First-principles data

[r²SCAN+D3(BJ)] CS2 in Cmce: calculated VBM–CBM gap = 3.2 eV
[SevenNet-l3i5 (machine-learned potential)] orthorhombic Zr2Mo2CN3 in Imm2, ε_[010] = +0.5%, uniaxial: E(ε) − E(0) = 0.315 meV/atom, uniaxial tensile stress (negative in compression) = 1.673 GPa
[PET-OMat-S (machine-learned potential)] monoclinic C4H14I2CoN2O6 in P21/c: polycrystalline shear modulus in the Voigt-Reuss-Hill approximation = 5.39 GPa, aggregate Young's modulus Y (VRH) = 14.03 GPa, Hill-averaged Poisson ratio = 0.302, polycrystalline longitudinal elastic wave velocity vl = 2.930 km s⁻¹, shear sound speed (polycrystalline) = 1.561 km s⁻¹, Debye temperature derived from elastic moduli = 221.2 K
[r2SCAN meta-GGA] tetragonal potassium uranate (K2UO4) in I4/mmm: volumetric mass density = 5.078 g/cm³, avg. NN distance rNN = 2.212 Å, lattice constant a = 4.340 Å, lattice parameter c = 13.20 Å, avg. 1NN shell distance (K site) = 2.681 Å; vs observed: a = 4.332, c = 13.188 Å (powder, 295 K, X-ray diffraction)
[HSE06 hybrid DFT] tetragonal BaSrCa2Se8 in P422, using the BaSrCa2Te8 cell parameters: CBM effective mass = 0.40 m0
[DFT (PBEsol)] hexagonal KLaO2 in P63/mmc, at 10 gigapascals: volume per atom = 16 Å³/atom; vs observed: KLaO2 (R-3m) at ambient pressure: volume = 18.49 Å³/atom (diffraction)
[DFT-LDA] tetragonal LuPt2Al2 in P4/nmm: calculated VBM–CBM gap = 0.0 eV
[GFN1-xTB (tight binding)] monoclinic Ge3Si in C2/m, ε_[100] = +1%, uniaxial: calculated VBM–CBM gap = 0.0 eV
[PET-OMat-S (machine-learned potential)] Lu2Pd5B4 in Fmmm (remark: without LO-TO splitting): highest phonon wavenumber at q = 0 (without LO–TO splitting) = 742 1/cm
[DFT (PBEsol)] hexagonal mercuric oxide (HgO) in P63mc (remark: doubtful: two programs disagree under PBEsol): volume per atom = 17 Å³/atom; vs observed: HgO (Imm2): volume = 16.13 Å³/atom (diffraction)
[DD-RSH-CAM] triclinic C6H16Cu2N2O12 in P-1: calculated minimum vertical band gap = 1.514 eV
[LDA (VWN)] B1 cesium fluoride: harmonic mean of the directional hole effective masses = 1.829 m0